Calculated properties

* HfWO5 (Pmn21): PBE cell volume per atom 14.6 Å^3/atom
* cubic yttrium monoxide (YO) (F-43m), -2% biaxial strain in the (110) plane: PBEsol cell volume per atom 17.3 Å^3/atom
* orthorhombic gallium niobate (GaNbO4) (Cmmm): PET-OMat-S+D3(BJ) (machine-learned potential) cell volume per atom 11.2 Å^3/atom; vs measured: GaNbO4 (C2): volume = 12.59 Å³/atom (diffraction)
* orthorhombic Sr2SnS4 (Ama2), +2% uniaxial strain along [100]: PBEsol cell volume per atom 26.4 Å^3/atom; vs measured: unstrained Sr2SnS4 (Ama2): volume = 26.61 Å³/atom (diffraction)
* monoclinic silica (SiO2) (C2), -2% uniaxial strain along [010]: BKS (force field) cell volume per atom 17.5 Å^3/atom; vs measured: unstrained SiO2 (P3221): volume = 12.57 Å³/atom (diffraction)
* tetragonal germanium (Ge) (P43212): PBE cell volume per atom 21.5 Å^3/atom; vs measured: volume = 20.45 Å³/atom (diffraction)
* trigonal AuCu5Sn6 (P-3m1), +1.5% uniaxial strain along [0001]: r2SCAN cell volume per atom 19.5 Å^3/atom
* orthorhombic AgSe2NbO7 (Cmcm): LDA+U cell volume per atom 12.9 Å^3/atom; vs measured: volume = 14.10 Å³/atom (293 K, diffraction)